First-principles data

When SnGaZr4N2 (space group P-6m2) is calculated with r2SCAN, the formation energy is -1.25 eV per atom.
We ran WC on HfRb2Cl2I4 (space group C2/m) (remark: doubtful: it includes the strain energy of another functional's geometry) and found that its formation energy is -1.59 eV per atom.
When zircon-type hafnium(IV) silicate is calculated with r2SCAN, the formation energy is -3.45 eV per atom. Measurements on it find a formation enthalpy of -2050 kJ/mol (powder, 298 K, drop solution calorimetry).
We ran PBEsol on kesterite-type CZGeS and found that its formation energy is -0.50 eV per atom.
We ran r²SCAN+SOC on Ga2InAs2Sb (space group Cm) and found that its formation energy is -0.30 eV per atom.
When Ti3N (space group P6_322) is calculated with r2SCAN, the formation energy is -1.09 eV per atom.
When Nb4N4SO3 (space group P1) is calculated with HSE06, the formation energy is -1.47 eV per atom.
We ran PBEsol on TaNi2Cu (space group Pmmm) and found that its formation energy is -0.14 eV per atom.
We ran PET-OMat-S (machine-learned potential) on InAgPt2 (space group P4/mmm) and found that its formation energy is -0.31 eV per atom.
When AlCuPtIr (space group F-43m) is calculated with MACE-MPA-0 (machine-learned potential), the formation energy is -0.53 eV per atom.
We ran HSE06+D3(BJ) on Sn3S2Se4 (space group P-3m1) (remark: doubtful: it includes the strain energy of another functional's geometry) and found that its formation energy is -0.48 eV per atom.
We ran HSE06 on RhMoNb6 (space group Cmmm) and found that its formation energy is -0.23 eV per atom.
When Zr2MgC (space group R-3m) is calculated with RPA@r²SCAN, the formation energy is -0.55 eV per atom.
We ran optPBE-vdW on lithium hydroselenide (space group Ama2) and found that its formation energy is -0.67 eV per atom.
We ran SOGGA on CsGaTe2 (space group C2) and found that its formation energy is -0.63 eV per atom.
When CuReV2As2 (space group Imma) is calculated with HSE06, the formation energy is -0.27 eV per atom.